Calculated properties

DFT (PBEsol) gives FeRuP₂ [P2₁/m] (-0.5% biaxial strain in the (001) plane) a longest distance from Ru to its first shell of neighbours of 2.459 Å and a strain normal to the (001) plane of 0.409 %. DFT (PBEsol) predicts that ZnHg₂PbTe₄ [R3m] has a volume of 35.3 Å³ per atom. rVV10 gives C₁₂H₃₂N₂Se₉ [C2] a formation energy of -0.07 eV per atom. optB88-vdW gives Ga₅IrLa [P4/mmm] (remark: doubtful: it includes the strain energy of another functional's geometry) a formation energy of -0.52 eV per atom. DFT (r2SCAN) gives ZnNiY₂ [P2₁/m] (-0.8% uniaxial strain along [001]) a lattice constant a of 5.831 Å, a lattice constant b of 4.406 Å, a lattice constant c of 7.248 Å, a density of 5.824 g/cm³, a mean distance to the nearest neighbour of 2.756 Å and a shortest distance from Y to its first shell of neighbours of 2.743 Å. AM05 gives Ru₃VNbGe₂ [R3m] (remark: doubtful: it includes the strain energy of another functional's geometry) a formation energy of -0.37 eV per atom. DFT (r2SCAN) predicts that Hg3S2Se [R3m] has a density of 7.580 g/cm³, a mean distance to the nearest neighbour of 2.585 Å, a lattice constant a of 4.250 Å, a lattice constant c of 31.29 Å and a mean distance from the Hg site to its 4 nearest neighbours of 2.605 Å. Experiment gives Mg2GeO4 (spinel, Fd-3m) an optical gap of 5.1 eV (film, spectroscopic ellipsometry). hybrid DFT (HSE06) gives Mg₂GeO₄ [Cmc2₁] a theoretical band gap of 5.34 eV. As measured, Sb (amorphous) has a band gap of 0.1 eV. DFT (r2SCAN) predicts that Sb [P4/mmm] has a theoretical band gap of 0.00 eV. DFT (PBEsol) gives Al₄Ni₃Ag [P4/mmm] (remark: without LO-TO splitting) a highest zone-center phonon of 383 cm⁻¹. DFT (PBEsol) gives In₂Au₄Ca [I4/mmm] (on the lattice of CaAu4Ag2) a density of states within about 0.2 eV of the Fermi level of 0.321 states/eV per atom. MACE-MPA-0 (machine-learned potential) gives Sn₂ReMnNd₂ [P4̄m2] (at 4.5 GPa) (remark: doubtful: it relaxed to a cell whose proportions differ from the given one's by over 8%) a volume of 22.6 Å³ per atom. DFT (r2SCAN) predicts that AgNi₂Sc₃ [P4/mmm] (+2.4% biaxial strain in the (100) plane, other dimensions held) has a density of states within about 0.2 eV of the Fermi level of 0.712 states/eV per atom, an energy relative to the unstrained cell of 12.55 meV/atom and a mean in-plane stress, positive in tension of 4.911 GPa. r2SCAN+D4 predicts that delafossite CuLaO₂ [R3̄m] (+0.8% biaxial strain in the (10-10) plane) has an electron effective mass of 0.76 electron masses. Experimentally, Co2U (Fd-3m) has a volume of 14.16 Å³/atom (diffraction). MACE-MPA-0 (machine-learned potential) predicts that Co₂U [Fd3̄m] has a volume of 13.9 Å³ per atom. vdW-DF-C09 predicts that RhBaAsO₆ [P3̄1c] (remark: doubtful: it includes the strain energy of another functional's geometry) has a formation energy of -1.61 eV per atom. DFT (PBEsol) predicts that Sc₂BC₂ [I4/mmm] (+1.5% biaxial strain in the (001) plane, other dimensions held) has a lowest optical phonon at the zone centre (negative if imaginary) of 206.1 cm⁻¹. DFT (r2SCAN) gives TaSrNO₂ [Ima2] a formation energy of -2.71 eV per atom. hybrid DFT (HSE06) gives Mn₄WHf [P3̄m1] a theoretical band gap of 0.00 eV. vdW-DF-cx predicts that BaPbHf2O6 [Pmm2] (remark: doubtful: it includes the strain energy of another functional's geometry) has a formation energy of -3.22 eV per atom. DFT (PBEsol) gives PtPd2Ga [P4/mmm] (remark: without LO-TO splitting) a highest zone-center phonon of 226 cm⁻¹. SCAN gives SrLi₂GeSe₄ [I4̄2m] (at 2 GPa) a volume of 23.0 Å³ per atom. GAM gives Ru8Sn [I4/mmm] (remark: doubtful: it includes the strain energy of another functional's geometry) a formation energy of 0.02 eV per atom. PBEsol+D3 gives C₃H₉ISn [P2₁/m] a theoretical smallest direct gap of 3.600 eV. rVV10 gives C₈H₈N₂O₂ [C2/c] a theoretical smallest direct gap of 2.517 eV. DFT (r2SCAN) gives Ni₂Ir₂Ru₃ [R3̄m] (-1% biaxial strain in the (10-10) plane) a strain normal to the (10-10) plane of 0.672 %. DFT (PBEsol) gives SnBa₃S₄ [Pmm2] a bulk modulus of 42 GPa. DFT (PBEsol) predicts that MnRh5Ni2 [I4/mmm] has a volume of 12.7 Å³ per atom. DFT (r2SCAN) predicts that Hg₆Mg₂Sr [Immm] (+3.6% biaxial strain in the (001) plane) has a longest distance from Hg to its first shell of neighbours of 4.012 Å and a strain normal to the (001) plane of -2.886 %. MACE-MPA-0 (machine-learned potential) gives ZnPtRuTi [F4̄3m] an elastic Debye temperature of 307.8 K. DFT (r2SCAN) predicts that ilmenite-type MnGeO3 [R-3] (-1% biaxial strain in the (0001) plane) has a magnetic moment of 0.00 μB per atom. MACE-MPA-0 (machine-learned potential) predicts that Pt2SiSn [Fdd2] (remark: doubtful: it relaxed to a cell whose proportions differ from the given one's by over 8%) has a volume of 17.9 Å³ per atom.